Computed values

1. LaAlGa₂O₆ (R3), on the lattice of InAlGa2O6: GGA-PBEsol ⟨d_NN⟩ 1.941 angstrom, average La-site bond length (6 nearest neighbors) 2.455 angstrom
2. macedonite (PbTiO₃): GGA-PBE (remark: doubtful: it relaxed to a cell whose proportions differ from the given one's by over 8%) m_h* (harmonic average over directions) 0.557 m_e
3. KGeAsBr₂ (P-6m2), at 1.5 GPa: GGA-PBEsol atomic volume 29.7 Å^3/atom
4. HfZrC2 (P4/mmm): r2SCAN meta-GGA density of states within about 0.2 eV of the Fermi energy 0.118 states/eV per atom
5. GaInO₃ (R32), +1.5% uniaxial strain along [0001], other dimensions held: GGA-PBEsol (remark: doubtful) m_h* (harmonic average over directions) 2.429 m_e
6. face-centered cubic Pt: GGA-PBEsol atomic volume 15.1 Å^3/atom [lab value: volume = 15.08 Å³/atom (diffraction)]
7. tetragonal ZrO₂, +1.5% shear strain between [001] and [100]: PET-OMat-S (machine-learned potential) lowest Γ-point phonon frequency excluding acoustic modes (imaginary reported as negative) 91.58 cm^-1
8. KMgBi (P4/nmm): GGA-PBEsol Hill-averaged shear modulus G_H 13.59 GPa, VRH Young's modulus 33.79 GPa, elastic stiffness c11 50.97 GPa, elastic stiffness c12 6.86 GPa, elastic stiffness c13 12.49 GPa
9. LaYScAlO₆ (R3), +0.8% biaxial strain in the (10-10) plane: GGA-PBE strain-induced change in total energy 1.165 meV atom⁻¹, average in-plane stress (tensile positive) 2.164 GPa
10. Zr3Ga2 (P4/mbm): PET-OMat-S (machine-learned potential) atomic volume 20.1 Å^3/atom [lab value: volume = 19.94 Å³/atom (diffraction)]
11. Li₄TiCO₆ (C2), -2% biaxial strain in the (001) plane: GGA-PBEsol m_h* (harmonic average over directions) 2.194 m_e, strain-induced change in total energy 3.225 meV atom⁻¹, average in-plane stress (tensile positive) -2.652 GPa
12. CuZn (Pm-3m), on the lattice of AuZn: GGA-PBE bulk modulus 29 GPa [lab value: unstrained CuZn (phase not stated): bulk modulus = 116.2 GPa (293 K, cubic, from single-crystal elastic constants)]